Simulation summary

Within HSE, Cs2ZnF4 (I4/mmm) is found to have a computed lowest direct bandgap of 7.98 eV.

Na2Cu(C3H2O3N3)4·6H2O (P-1) was studied in HSE, where its computed band gap equals 4.5 eV.

La2C (R-3m) was studied in optB86b-vdW, where its heat of formation equals -0.2 eV atom⁻¹.

Within HSE, Ga27Sb26N (P1) is found to have a net spin moment of 0.0 μB/atom.

The (112) surface of Zr2TiRh3 (Immm) was studied in r²SCAN, where its γ_surf equals 1.9 J/m².

ThTaN3 (Pnma) was studied in r2SCAN+rVV10, where its net spin moment equals 0.0 μB/atom.

Ag2MgSiTe4 (I-42m) was studied in HSE06 with spin-orbit coupling where it matters, at 300 K, where its HSE06 hole DOS mass equals 0.40 mₑ.

Within r2SCAN+rVV10, K2PtCl6-type Rb2TiCl6 is found to have a V/N of 27 A^3/atom. In experiments on Rb2TiCl6 (Fm-3m), the volume is 27.13 Å³/atom (diffraction).

Within SCAN, Ba2LaRuO6 (C2/m) is found to have a V/N of 16 A^3/atom. Measurements on Ba2LaRuO6 (P-1) find a volume of 15.59 Å³/atom (diffraction).

Within r²SCAN, a (010) slab of Y3Cu5 (Cmcm) is found to have a H2O adsorption energy (r2SCAN) of -0.95 eV, a NH3 adsorption energy (r2SCAN) of -1.02 eV and a r2SCAN adsorption energy difference (H2O minus NH3) of 0.073 eV.

The (041) surface of Y3Pt2Zn3 (Cmcm) was studied in r²SCAN, where its electron work function equals 3.2 eV.

MgZr3N (Pm-3m) was studied in r²SCAN, where its V/N equals 18 A^3/atom.